We ran PBE+U on helvite (Be3Mn4Si3O12S) and found that its calculated smallest direct band-gap energy E_g,dir is 3.63 eV.

We ran PBE0 on monoclinic Na2In2SiS6 (Cc, No. 9) and found that its calculated smallest direct band-gap energy E_g,dir is 4.20 eV. When Na2In2SiS6 (Cc) is measured, the band gap is 3.27 eV (monoclinic).

We ran LAK on BaMn2P2 (I4/mmm) and found that its calculated smallest direct band-gap energy E_g,dir is 0.92 eV.

When α-K2Hg3Sn2S8 (cell and ions relaxed in r2SCAN+rVV10) is calculated with B3LYP, the calculated smallest direct band-gap energy E_g,dir is 3.17 eV.

We ran PBE0 on orthorhombic chromium(III) oxide chloride (Pmmn, No. 59) and found that its calculated smallest direct band-gap energy E_g,dir is 4.37 eV. Experimentally, it has a band gap of 2.8 eV (bulk).

When rhombohedral Na2SrGeS4 (R3c, No. 161) (at the r²SCAN equilibrium geometry) is calculated with an optimally tuned hybrid with spin-orbit coupling, the calculated smallest direct band-gap energy E_g,dir is 4.83 eV. Experimentally, Na2SrGeS4 (R3c) has a band gap of 3.8 eV (powder, optical absorption edge).

When monoclinic Ba2CuTeO6 (C2/m, No. 12) (at the r²SCAN equilibrium geometry) is calculated with PBEsol-1/2, the calculated smallest direct band-gap energy E_g,dir is 0.66 eV.

When zinc-blende indium monophosphide (F-43m, No. 216) is calculated with r²SCAN, the calculated smallest direct band-gap energy E_g,dir is 1.02 eV. When InP (F-43m) is measured, the band gap is 1.34 eV (298 K).

We ran HSEsol on tetragonal K2ZnSn2Se6 (P4/ncc, No. 130) and found that its calculated smallest direct band-gap energy E_g,dir is 2.59 eV.

When monoclinic manganese thiophosphate (C2/m, No. 12) (cell and ions relaxed in r2SCAN+rVV10) is calculated with G₀W₀@HSE06, the calculated smallest direct band-gap energy E_g,dir is 3.80 eV. As measured, it has a band gap of 3.0 eV.

We ran RPBE on tetragonal zircon bismuth vanadium tetraoxide and found that its calculated smallest direct band-gap energy E_g,dir is 2.82 eV.

We ran HSE06 with spin-orbit coupling on demicheleite-(Br) (bismuth thiobromide) (cell and ions relaxed in r2SCAN+rVV10) and found that its calculated smallest direct band-gap energy E_g,dir is 2.11 eV. Experimentally, BiSBr (Pnma) has a smallest direct gap of 2.03 eV (film, photothermal deflection spectroscopy).

When SrIn2O4 (Pnma) (on the r2SCAN structure) is calculated with PBE0, the calculated smallest direct band-gap energy E_g,dir is 4.23 eV. Experimentally, it has a band gap of 3.6 eV (tunnel structure).

We ran r2SCAN+rVV10, corrected for spin-orbit coupling on alpha-BiB3O6 (C2) and found that its calculated smallest direct band-gap energy E_g,dir is 4.28 eV.

When corundum-type Mg4Ta2O9 (at the r²SCAN equilibrium geometry) is calculated with r2SCANh, the calculated smallest direct band-gap energy E_g,dir is 5.73 eV.

We ran PBE on SnNb2O6 (C2/c) and found that its calculated smallest direct band-gap energy E_g,dir is 2.00 eV.

When monoclinic Pb2Nb2O3(SeO3)4 (C2/c, No. 15) (at the r²SCAN equilibrium geometry) is calculated with PBEsol-1/2, the calculated smallest direct band-gap energy E_g,dir is 3.63 eV.

We ran HSE06+D3 on tetradymite-type Sb2Te2Se (R-3m) and found that its calculated smallest direct band-gap energy E_g,dir is 0.30 eV. Measurements on it find a band gap of 0.34 eV (296 K, optical transmission).

We ran vdW-DF3-opt2 on rhombohedral praseodymium orthoaluminate (R-3c, No. 167) (remark: 4f levels left out) and found that its calculated smallest direct band-gap energy E_g,dir is 4.11 eV.

When orthorhombic barium dihydride is calculated with HSEsol, the calculated smallest direct band-gap energy E_g,dir is 4.25 eV.

We ran r2SCANh on orthorhombic Ba3Er2P4S16 (Pbcn, No. 60) (remark: 4f levels left out) and found that its calculated smallest direct band-gap energy E_g,dir is 3.42 eV.

When Ba2YInSe5 (Cmc21) is calculated with r2SCAN+rVV10, the calculated smallest direct band-gap energy E_g,dir is 1.58 eV. In experiments on it, the band gap is 2.31 eV (powder, diffuse reflectance).

We ran PBE0 on rhombohedral trinickel tellurate (R3, No. 146) and found that its calculated smallest direct band-gap energy E_g,dir is 4.35 eV. In experiments on it, the band gap is 2.6 eV (single crystal, optical transmittance).

When monoclinic LuCd4O(BO3)3 (Cm, No. 8) (at the r²SCAN equilibrium geometry) is calculated with CAM-B3LYP, the calculated smallest direct band-gap energy E_g,dir is 7.06 eV.